Compound; Symmetry; Method; Remark; net magnetization [μB per atom]; measured
V3(BO3)2; Pnnm; r2SCAN+U; -; 0.00; -
CoNi; P-6m2; r2SCAN; -; 1.28; CoNi (alloy, Fm-3m): saturation moment per atom = 1.235 μB (magnetic induction)
Ba3La4O9; R3; HSE06; -; 0.00; -
MgAl2ZrN4; R-3m; r2SCAN; -; 0.00; -
AgIn5Te4Se4; P-42m; r2SCAN+rVV10; -; 0.00; -
Zr3Co4Ge4; Immm; r2SCAN; -; 0.00; -
Cu4Al4PSe6I; F-43m; r2SCAN+rVV10; -; 0.00; -
NiHg2S; R3m; r2SCAN; -; 0.00; -
Na2La7; P-3m1; r2SCAN+rVV10; -; 0.00; -
NaSc36As32Te8; R-3m; r2SCAN+rVV10; -; 0.00; -
Y8Rh5O8(OH)4Se4S4; P2/m; r2SCAN+D4; the magnetic order is undecided; 0.02; -
CaGd2MgAlSi3O11N; F222; r2SCAN; the magnetic order is undecided; 0.00; -